First-principles data

GeSb$_{2}$Se$_{4}$, ultrathin sheet, strained -0.75% along both in-plane axes
functional: rev-vdW-DF2
remark: doubtful
EA: 4.85 eV

Ta$_{2}$MgO$_{6}$ (space group Cmmm)
functional: PBEsol
volume: 11.5 Å³ per atom
experimental value: Ta2MgO6 (P42/mnm): volume = 11.38 Å³/atom (diffraction)